CuAl7 [Fm-3m], on the lattice of AgAl7 by GGA-PBEsol → electrical resistivity at 300 K 8 μΩ·cm
Zn4YCa [No. 216] by GGA-PBEsol → electrical resistivity at 300 K 22 μΩ·cm
trititanium aluminide [No. 59] by GGA-PBEsol → electrical resistivity at 300 K 86 μΩ·cm [experimental value: Ti3Al (P63/mmc): resistivity = 118 μΩ cm (295 K)]
CuAl3 [P2/c] by r²SCAN → electrical resistivity at 300 K 5 μΩ·cm
NiCoB2 [No. 38], at p = 4 GPa by r²SCAN → electrical resistivity at 300 K 14 μΩ·cm
In2Au [No. 140] by r²SCAN → electrical resistivity at 300 K 18 μΩ·cm [experimental value: In2Au (Fm-3m): resistivity = 6.3 μΩ cm (273 K)]
ZnRu2Sc3 [No. 123] by r²SCAN → electrical resistivity at 300 K 12 μΩ·cm
Ga3Cu2Ca [No. 191] by r²SCAN → electrical resistivity at 300 K 11 μΩ·cm